Computed values

arsenic, nanosheet, +2% uniaxial strain in its plane, at right angles to a shortest lattice vector by revTPSS -> calculated smallest valence-to-conduction band gap at the same k-point 0.944 eV
tetragonal Li2ZnSnSe4 [I-4, #82], +2% biaxial strain in the (001) plane, other dimensions held by DFT-HSE06 -> calculated smallest valence-to-conduction band gap at the same k-point 2.360 eV [measured: unstrained Li2ZnSnSe4 (Pc): band gap = 2.0 eV (powder, diffuse reflectance)]
orthorhombic MgCd3S2Se2 [Amm2, #38] by HSE06@PBE -> calculated smallest valence-to-conduction band gap at the same k-point 2.050 eV
trigonal GaVC2 [P3m1, #156] by RPBE -> calculated smallest valence-to-conduction band gap at the same k-point 1.228 eV
rh-indium oxide, +2% biaxial strain in the (11-20) plane by DFT-PBE -> calculated smallest valence-to-conduction band gap at the same k-point 1.065 eV [measured: unstrained In2O3 (cubic, Ia-3): band gap = 2.8 eV (direct)]
Al5InSb6 [P31m], +2% biaxial strain in the (0001) plane by DFT-PBEsol -> calculated smallest valence-to-conduction band gap at the same k-point 0.580 eV
zinc-blende GaAs [F-43m], +0.8% uniaxial strain along [110] by DFT-PBE (remark: doubtful: the gap is so narrow that the bands may be crossed or inverted) -> calculated smallest valence-to-conduction band gap at the same k-point 0.096 eV [measured: unstrained GaAs (cubic, F-43m): band gap = 1.42 eV (direct)]
Zn2In2O5 [P63/mmc], +3% biaxial strain in the (0001) plane, other dimensions held by DFT-PBEsol -> calculated smallest valence-to-conduction band gap at the same k-point 0.624 eV
hexagonal Li8GeO6 [P6_3cm, #185] by DFT-PBEsol -> calculated smallest valence-to-conduction band gap at the same k-point 3.893 eV
rhombohedral NaLiNb2O6 [R3, #146] by HSE06@PBE -> calculated smallest valence-to-conduction band gap at the same k-point 5.985 eV
tetragonal Ca2ZrSnO6 [P4/mmm, #123], at 7.5 GPa by DFT-PBE -> calculated smallest valence-to-conduction band gap at the same k-point 3.413 eV
rhombohedral Cd3BeS3Se [R3m, #160], +3% shear strain between [1-100] and [11-20] by HSE06@PBE -> calculated smallest valence-to-conduction band gap at the same k-point 2.349 eV
titanium dioxide-II, -1% biaxial strain in the (001) plane by DFT-PBEsol -> calculated smallest valence-to-conduction band gap at the same k-point 2.622 eV [measured: unstrained TiO2 (anatase, I41/amd): smallest direct gap = 3.5 eV]
Ba2ZrTiO6 [Fm-3m] by DFT-r2SCAN -> calculated smallest valence-to-conduction band gap at the same k-point 2.779 eV
bismuth tellurochloride, nanosheet by PBE+D3 -> calculated smallest valence-to-conduction band gap at the same k-point 1.893 eV
trigonal HfSnS2Se2 [P3m1, #156], +2% biaxial strain in the (0001) plane, other dimensions held by GW (G0W0 from PBE) -> calculated smallest valence-to-conduction band gap at the same k-point 1.417 eV
Li2GeWO6 [R-3], +3.6% biaxial strain in the (10-10) plane, other dimensions held by optB86b-vdW -> calculated smallest valence-to-conduction band gap at the same k-point 2.623 eV
monoclinic Au2PbS3 [Cc, #9], +0.5% uniaxial strain along [010] by DFT-r2SCAN -> calculated smallest valence-to-conduction band gap at the same k-point 0.440 eV
MgZnSSe [P3m1], at 6 GPa by PBEsol+U -> calculated smallest valence-to-conduction band gap at the same k-point 2.416 eV
rhombohedral Zn2SnSiO6 [R3, #146] by PBE0@PBE -> calculated smallest valence-to-conduction band gap at the same k-point 5.081 eV
orthorhombic tantalum pentoxide [Cmmm, #65], started as Cmmm by PBE0@PBE -> calculated smallest valence-to-conduction band gap at the same k-point 5.189 eV [measured: Ta2O5 (Amm2): band gap = 4.0 eV (powder, diffuse reflectance)]
hexagonal indium nitride, -0.75% biaxial strain in the (11-20) plane by DFT-r2SCAN (remark: doubtful: the gap is so narrow that the bands may be crossed or inverted) -> calculated smallest valence-to-conduction band gap at the same k-point 0.081 eV [measured: unstrained InN (P63mc): band gap = 0.69 eV]
rhombohedral Pb2ZrHfO6 [R3m, #160] by HSE06@PBE -> calculated smallest valence-to-conduction band gap at the same k-point 4.095 eV
germanium selenide, nanosheet by DFT-HSE06 -> calculated smallest valence-to-conduction band gap at the same k-point 3.298 eV
YSc5N6 [P2/m] by LAK -> calculated smallest valence-to-conduction band gap at the same k-point 0.534 eV
orthorhombic Sc5In2N7 [Immm, #71], -2.4% uniaxial strain along [100] by DFT-PBEsol -> calculated smallest valence-to-conduction band gap at the same k-point 0.678 eV
trigonal CdSiNSb [P3m1, #156], at 1.5 GPa by PBE0 -> calculated smallest valence-to-conduction band gap at the same k-point 0.869 eV
RbNbO3 [Amm2], on the lattice of KNbO3 by DFT-r2SCAN -> calculated smallest valence-to-conduction band gap at the same k-point 3.218 eV
dolomite-type MgCdC2O6 [R-3], +5.4% shear strain between [1-100] and [0001] by DFT-PBE -> calculated smallest valence-to-conduction band gap at the same k-point 4.263 eV
gallium(II) sulfide, nanosheet, on the lattice of GaSe by PW91 -> calculated smallest valence-to-conduction band gap at the same k-point 1.711 eV
Al2Ga2P3As [Pm], at 1 GPa by HSE06@PBE -> calculated smallest valence-to-conduction band gap at the same k-point 2.136 eV
hexagonal InGaSe2 [P6_3mc, #186] by optB88-vdW -> calculated smallest valence-to-conduction band gap at the same k-point 0.155 eV